First-principles data

CSi4 (Imm2), +3% biaxial strain in the (001) plane
functional: MEAM (force field)
energy relative to the unstrained cell: 17.10 meV/atom
mean in-plane stress, positive in tension: 5.558 GPa

Ag4WO5 (I4/m)
functional: HSE06
calculated smallest direct gap: 0.814 eV

Al2GeTe (I-42d), at 4 GPa
functional: HSE06
calculated band gap: 1.5 eV

Pb5CdSn2Te8 (Cm)
functional: PET-OMat-S (machine-learned potential)
volume: 34 Å³ per atom

TiRe2S4Se2 (P3m1), at 4 GPa
functional: PBEsol+DMFT
calculated band gap: 0.0 eV

VTi2Si2C5 (P3m1), on the lattice of NbTi2Si2C5
functional: HSE06
density of states within about 0.2 eV of the Fermi level: 0.186 states/eV per atom
spin polarisation near the Fermi level: 65.57 %
largest spin moment on one atom: 0.852 μB

paramelaconite (Cu4O3), +0.75% uniaxial strain along [100]
functional: PBEsol
remark: doubtful
volume: 12 Å³ per atom
expt.: unstrained Cu4O3 (I41/amd): volume = 12.09 Å³/atom (diffraction)

NbMo (Pm-3m)
functional: r²SCAN
density of states within about 0.2 eV of the Fermi level: 0.551 states/eV per atom
mean Fermi velocity: 8.780 10⁵ m/s